First-principles data

Formula  Space group  Case  Method  Remark  Result  experiment
AlGa4Fe  I4/mcm  -  PBEsol+DMFT  -  max. long-lived d moment (PM state) 0.565 μ_B; highest instantaneous on-site magnetic moment of the d electrons 1.759 μ_B; mass enhancement factor 1.469  -
CaGeO3 wollastonite  -  selenium substituting for oxygen (Se_O) (site 8 of 9), 1 out of 18  SCAN  -  calculated largest energy gap near the Fermi level 3.671 eV; calculated energy of the lowest unoccupied state relative to the highest occupied state 3.671 eV  -
In2Zn3Ge3N8  Cmm2  carbon substituting for nitrogen (C_N) (next to 1 In and 3 Zn), 1 out of 16  DFT (PBEsol)  -  density of states N(E) averaged over approximately E_F ± 0.4 eV 0.106 states/eV per atom  -
GaIn2PAs2  Pm  -  B3LYP  doubtful: it includes the strain energy of another functional's geometry  enthalpy of mixing ΔH_mix from the Pm end members In3PAs2 and Ga3PAs2 19.88 meV atom⁻¹  -
Sc3Cu2Zn3  P-62m  neutral Zn vacancy, 24-atom cell  DFT (r2SCAN)  -  density of states N(E) averaged over approximately E_F ± 0.4 eV 0.724 states/eV per atom  -
NiRbBr3  P6_3/mmc  (10-10)-oriented surface, 6.3-Å-thick slab  r²SCAN+rVV10  not the ground state  ionization energy 5.40 eV  -
InLaO  P4/nmm  neutral hydrogen in an interstitial position (H_i), pure-element reservoirs, 24-atom supercell  optPBE-vdW  doubtful: it includes the strain energy of another functional's geometry  ΔE_f -0.06 eV  -
Mn3Co  Fm-3m  (110) surface, 4.0 Å film  DFT (r2SCAN)  -  vacuum work function 3.96 eV  -
AcAt3  P6_3/m  (0001)-oriented surface, 12.3-Å-thick slab  DFT (PBEsol)  -  ionization energy 5.48 eV  -
Ga3Au4La  P4/mmm  neutral antisite gold on the gallium sublattice (Au_Ga) (8-fold site), 32-atom host supercell  DFT (PBEsol)  -  density of states N(E) averaged over approximately E_F ± 0.4 eV 0.451 states/eV per atom  -
Cr3Ge  Pm-3n  -  PBEsol+DMFT  -  max. long-lived d moment (PM state) 0.188 μ_B; highest instantaneous on-site magnetic moment of the d electrons 1.960 μ_B  -
GdBi  Fm-3m  (001) surface, 15.7 Å film  hybrid DFT (HSE06)  -  vacuum work function 4.03 eV  -
Au3PtSc4  Pmmm  -  DFT (r2SCAN)  -  unit cell dimension a 3.367 Å; unit-cell parameter b 4.749 Å; lattice parameter c 9.481 Å  -
ordered AlP0.4As0.6  Imm2  -  DFT (r2SCAN)  -  V/N 21.9 Å3/atom  -
Hf2Ta2AlC3  P63/mmc  Zr substituting for Hf, 25% Zr  DFT (r2SCAN)  -  unit cell dimension a 3.195 Å; lattice parameter c 24.47 Å; doped-site bond distance d_avg, averaged over the 6 nearest neighbours 2.328 Å; volume change per atom 0.571 %  -
ScUS3  Cmcm  arsenic substituting for sulfur (As_S) (site 1 of 2), 5.56% As doping  hybrid DFT (HSE06)  -  total magnetization of the cell 16.28 μ_B; maximum spin magnetic moment on a single atom 2.365 μ_B  -
HfPtAl  P-62m  (10-10) surface, 18.4 Å film  hybrid DFT (HSE06)  doubtful: it includes the strain energy of another functional's geometry  surface formation energy 2.30 J m-2  -
LaCu2P2  -  (10-11) film, about 12 Å thick (on the ordered crystal's own axes), with Zr for the outermost La  hybrid DFT (HSE06)  -  calculated bandgap energy 0.00 eV  -
ordered Mg0.25Zn0.75Cu  P4/mmm  -  DFT (r2SCAN)  -  unit cell dimension a 4.101 Å; lattice parameter c 6.188 Å  -
Cd2Zn3O5  R-3m  -  DFT (PBEsol)  -  density of states N(E) averaged over approximately E_F ± 0.4 eV 0.206 states/eV per atom  -
IrThSi3  I4mm  neutral antisite silicon on the iridium sublattice (Si_Ir), biaxially strained by -2% in the (001) plane (ordered-cell indices), supercell of 25 atoms, chemical potentials of the pure elements  DFT (PBEsol)  -  ΔE_f 3.80 eV  -
Ag2GeS3  P21/c  -  DFT (r2SCAN)  -  V/N 22.7 Å3/atom  Ag2GeS3 (Cmc21): volume = 22.06 Å³/atom (diffraction)
Hf2ScN3  P-3m1  bismuth substituting for hafnium (Bi_Hf), 1 out of 8  DFT (r2SCAN)  -  density of states N(E) averaged over approximately E_F ± 0.4 eV 0.246 states/eV per atom  -
Bi2K2Rb3Cs  P3m1  -  hybrid DFT (HSE06)  -  calculated largest energy gap near the Fermi level 0.409 eV; calculated energy of the lowest unoccupied state relative to the highest occupied state 0.409 eV  -
SbVO4  P2_1/c  (001)-oriented surface, 5.2-Å-thick slab  DFT (r2SCAN)  not the ground state  calculated smallest direct gap 1.835 eV  -
SnLi2GeS4  Cm  neutral tin self-interstitial (Sn_i), 32-atom host supercell  r²SCAN0  -  calculated largest energy gap near the Fermi level 2.183 eV; calculated energy of the lowest unoccupied state relative to the highest occupied state 2.183 eV  -
AlMo4Nb5  P4/mmm  (110)-oriented surface, 9.1-Å-thick slab  DFT (r2SCAN)  -  vacuum work function 4.60 eV  -
Ga2In2P3As  Amm2  neutral antisite phosphorus on the indium sublattice (P_In), pure-element reservoirs, 32-atom supercell  DFT-LDA  doubtful: it includes the strain energy of another functional's geometry  ΔE_f 2.28 eV  -
Y5AgSe3S  Cm  -  DFT (PBEsol)  -  formation enthalpy -1.60 eV per atom  -
Al2SrTe4  P4/nbm  -  PET-OMat-S (machine-learned potential)  without LO-TO splitting  highest Γ-point phonon frequency 353 cm-1  -
Cu8Se  I4/mmm  (100)-oriented surface, 15.6-Å-thick slab  DFT-LDA  doubtful: the cells may differ in a second way, such as a distortion that only some of them made, so their differences needn't come from the stated change  vacuum work function 5.10 eV  -
NiAs-type TiSe  -  -  hybrid DFT (HSE06)  -  density of states N(E) averaged over approximately E_F ± 0.4 eV 0.406 states/eV per atom  -